First-principles data

r²SCAN predicts that ordered GaAs0.5Sb0.5 in P3m1, #156 has a volume of 25.8 Å^3/atom.
GGA-PBEsol predicts that PbBi in P4/mmm, #123 has a volume of 30.3 Å^3/atom.
PBE+D3 gives CdO in Fm-3m a volume of 13.6 Å^3/atom. In experiments on it, the volume is 12.95 Å³/atom (diffraction).
GGA-PBE gives MnNbP2 in P-3m1, #164 a volume of 14.5 Å^3/atom.
GGA-PBEsol predicts that Hf8BN3O4 in R-3m, #166 has a volume of 11.7 Å^3/atom.
GGA-PBEsol predicts that Ag6InSn in P4/mmm, #123 has a volume of 17.7 Å^3/atom.
GGA-PBEsol gives Ce2BiO2 in I4/mmm, #139 a volume of 20.2 Å^3/atom. Measurements on it find a volume of 22.35 Å³/atom (diffraction).
PET-OMat-S (machine-learned potential) gives Mn2ZnAl in P4/mmm, #123 a volume of 13.4 Å^3/atom.
MACE-MPA-0 (machine-learned potential) gives Ni2As in P-62m, #189 a volume of 12.6 Å^3/atom.
r²SCAN gives Li6VCl8 Suzuki phase a volume of 17.7 Å^3/atom. In experiments on it, the volume is 18.18 Å³/atom (diffraction).
MACE-MPA-0 (machine-learned potential) predicts that Li2PtSb in F-43m, #216 has a volume of 15.9 Å^3/atom.
PET-MAD-S 1.6 (machine-learned potential) predicts that TiHfCN in R3m, #160 has a volume of 11.0 Å^3/atom.
PET-MAD-S 1.6 (machine-learned potential) predicts that SnCSi22 in Amm2, #38 has a volume of 19.6 Å^3/atom.
MACE-MPA-0 (machine-learned potential) gives zinc-blende aluminum arsenide in F-43m, #216 a volume of 23.4 Å^3/atom. As measured, it has a volume of 22.67 Å³/atom (diffraction).
MACE-MPA-0 (machine-learned potential) predicts that TiOF in R-3m has a volume of 10.1 Å^3/atom.
LDA gives ordered LiTa0.5Nb0.5N2 in C2/m, #12 a volume of 10.0 Å^3/atom.
SevenNet-0 (machine-learned potential) predicts that sodium orthosilicate in P-1, #2 has a volume of 13.2 Å^3/atom. Experimentally, Na4SiO4 (P-1) has a volume of 12.71 Å³/atom (diffraction).
PET-OMat-S (machine-learned potential) predicts that Mg3Zn2CdTe6 in P31m, #157 has a volume of 33.1 Å^3/atom.
r²SCAN predicts that wulfenite (PbMoO4) in I41/a has a volume of 15.0 Å^3/atom. As measured, it has a volume of 14.90 Å³/atom (diffraction).
GGA-PBE gives ordered CoGe0.5Si0.5 in P21, #4 a volume of 11.7 Å^3/atom.
GGA-PBEsol gives LiC in Immm, #71 a volume of 11.4 Å^3/atom. Experiment gives LiC (Immm) a volume of 11.99 Å³/atom (diffraction).
MACE-MPA-0 (machine-learned potential) predicts that tin dioxide in P42/nmc, #137 has a volume of 11.8 Å^3/atom. Measurements on SnO2 (P42/mnm) find a volume of 11.91 Å³/atom (diffraction).
AM05 gives LaYN2 in P4/mmm, #123 a volume of 16.3 Å^3/atom.
rigid-ion Morse (force field) predicts that ordered Mg0.75Zn0.25O in Pm-3m, #221 has a volume of 9.4 Å^3/atom.
optB88-vdW gives ordered Cs0.5Rb0.5YCdN2 in P222, #16 a volume of 25.1 Å^3/atom.
PET-MAD-S 1.6 (machine-learned potential) gives RuTeSe in Pmn21 a volume of 20.8 Å^3/atom.
PET-OMat-S (machine-learned potential) gives Fe2NiNO in I4mm, #107 (remark: doubtful: it relaxed to a cell whose proportions differ from the given one's by over 8%) a volume of 11.4 Å^3/atom.
MACE-MPA-0 (machine-learned potential) predicts that diamond-cubic germanium has a volume of 23.4 Å^3/atom. In the lab, it shows a volume of 22.63 Å³/atom (diffraction).
PBE+D3(BJ) predicts that VSnS3Se in P21/m, #11 has a volume of 20.4 Å^3/atom.
PET-MAD-S 1.6 (machine-learned potential) predicts that SnScSbS4 in F222 has a volume of 23.4 Å^3/atom.
PET-OMat-S (machine-learned potential) predicts that W2MoSi6 in C2/m has a volume of 13.6 Å^3/atom.
GGA-PBE predicts that ZrMoSi in Fmmm, #69 has a volume of 16.5 Å^3/atom.